First-principles data

The (11-20) surface of FrScSe2 in P63/mmc (10.0 Å film) was studied in DFT-PBEsol, where its electron affinity equals 2.52 eV.
Within DFT-PBEsol, a BaI₄(100) slab in P-1, no. 2 (d_slab = 11.5 Å) is found to have an electron affinity of 4.33 eV.
Within r2SCAN+rVV10, an atomically thin sheet of GeS in P6₃mc, no. 186 (3-layer slab) (remark: doubtful) is found to have an electron affinity of 5.28 eV. Experiment gives GeS (Pnma) an electron affinity of 4.11 eV (photoemission ionisation energy minus band gap).
a delafossite AgScO₂(11-20) slab (d_slab = 6.4 Å) was studied in hybrid DFT (HSE06), where its electron affinity equals 2.10 eV.
a Hg₂CdSe₃(010) slab in Cc, no. 9 (d_slab = 6.5 Å) was studied in DFT-PBEsol, where its electron affinity equals 4.45 eV.
a BiOsSe(010) slab in P2₁/c, no. 14 (d_slab = 6.4 Å) was studied in TPSS, where its electron affinity equals 4.28 eV.
Within DFT (LDA), the (010) surface of NaO in Immm (14.5 Å film) is found to have an electron affinity of 2.58 eV.
Within DFT (r2SCAN), a Ca₂N₂S(010) slab in C2/c, no. 15 (d_slab = 5.8 Å) is found to have an electron affinity of 3.04 eV.
Within MS-PBEl, a Sn₂Mg₂Sr(100) slab in P4/nmm, no. 129 (d_slab = 7.1 Å) is found to have an electron affinity of 2.78 eV.
an In₂S₂Se(001) slab in C2/c, no. 15 (d_slab = 14.9 Å) was studied in TM, where its electron affinity equals 5.37 eV.
an orthorhombic InYO₃(100) slab (d_slab = 8.7 Å) was studied in hybrid DFT (HSE06), where its electron affinity equals 3.41 eV.
an ordered Rb₀.₄Na₀.₆Br(010) slab in C2/m, no. 12 (d_slab = 8.9 Å) was studied in DFT (LDA), where its electron affinity equals 1.96 eV.
a BiKS₂(10-10) slab in P-3m1, no. 164 (d_slab = 14.0 Å) was studied in sX-LDA, where its electron affinity equals 3.68 eV.
Within SCAN, an atomically thin sheet of ordered GeSe₀.₅Te₀.₅ in Pmc2₁, no. 26 (2-layer slab) (remark: doubtful: the cells may differ in a second way, such as a distortion that only some of them made, so their differences needn't come from the stated change) is found to have an electron affinity of 3.76 eV.
Within DFT (LDA), a (100) surface slab of ScNaK₂F₆ (approximately 12 Å thick) is found to have an electron affinity of 2.19 eV.
a ZnBaSi(11-20) slab in P6₃/mmc, no. 194 (d_slab = 4.3 Å) was studied in hybrid DFT (HSE06), where its electron affinity equals 2.03 eV.
Within hybrid DFT (HSE06), a (110) film of CsH2N (about 10 Å thick (on the ordered crystal's own axes), with Li for the outermost H) is found to have an electron affinity of 1.06 eV.
an AgLa₂P₂O(110) slab in C2/m, no. 12 (d_slab = 8.0 Å) was studied in DFT-PBEsol, where its electron affinity equals 2.50 eV.
Within HISS, a Ga₂PBi(110) slab in I-42d, no. 122 (d_slab = 8.3 Å) is found to have an electron affinity of 3.62 eV.
a SnAuBa(100) slab in Imm2, no. 44 (d_slab = 4.9 Å) was studied in hybrid DFT (HSE06) (remark: doubtful: this k-mesh is coarse for a metal), where its electron affinity equals 2.51 eV.
Within DFT (LDA), a Ta₃O₇F(010) slab in Cmmm, no. 65 (d_slab = 10.7 Å) is found to have an electron affinity of 3.63 eV.
a Ti₃Ca₂O₈(110) slab in C2/m, no. 12 (d_slab = 5.2 Å) was studied in r2SCAN+D3(BJ), where its electron affinity equals 3.60 eV.
The (010) surface of SrLaCuTe3 in P21/m (4.4 Å film) was studied in DFT (r2SCAN), where its electron affinity equals 3.01 eV.
a PbAgAsS₃(001) slab in P2₁/c, no. 14 (d_slab = 10.8 Å) was studied in DFT-PBEsol, where its electron affinity equals 3.91 eV.
Within DFT-PBEsol, a (010) surface slab of BiNa₂Fr (ca. 8 Å thick, in the ordered crystal's own setting) is found to have an electron affinity of 2.57 eV.
An atomically thin sheet of CrCu₂S₄ in I-42m, no. 121 (2-layer slab) was studied in r2SCAN+rVV10, where its electron affinity equals 5.16 eV.
Within DFT (LDA), a sheet of CoTeI in C2/m (3 layers) is found to have an electron affinity of 4.57 eV.
An atomically thin sheet of InSbGeTe₄ in R3m, no. 160 (2-layer slab) was studied in hybrid DFT (HSE06) (remark: doubtful), where its electron affinity equals 5.24 eV.
The (010) surface of MgHg2SSe2 in Cmc21 (3.6 Å film) was studied in HLE16, where its electron affinity equals 4.76 eV.
The (010) surface of α-Rb2Te in Pnma (11.0 Å film) was studied in WC, where its electron affinity equals 1.06 eV. When Rb2Te (phase not stated) is measured, the electron affinity is 0.5 eV.
a Hg₃S₂Se(010) slab in Cmc2₁, no. 36 (d_slab = 10.9 Å) was studied in DFT (r2SCAN), where its electron affinity equals 4.93 eV.
a GdS₂(001) slab in P2₁/c, no. 14 (d_slab = 15.5 Å) was studied in DFT (r2SCAN), where its electron affinity equals 3.99 eV.